r2SCANh run on zinc-blende LaN finished: theoretical Eg^dir = 3.146 eV
vdW-DF3-opt2 run on TlF (#129), under an applied pressure of 2 GPa finished: volume = 19.7 Å³/atom [observed: TlF (P4/nmm) at ambient pressure: volume 21.91 Å³/atom (diffraction)]
vdW-DF run on B1 YN, (001) plane strained biaxially by +1.5% finished: volume = 15.5 Å³/atom [observed: unstrained YN (Fm-3m): volume 14.50 Å³/atom (diffraction)]
HSE06 run on AlZnCuIr (#119), at the lattice parameters of IrCuZnGa finished: density of states within about 0.2 eV of the Fermi energy = 0.236 states/eV per atom, mean Fermi velocity ⟨vF⟩ = 9.033 10⁵ m/s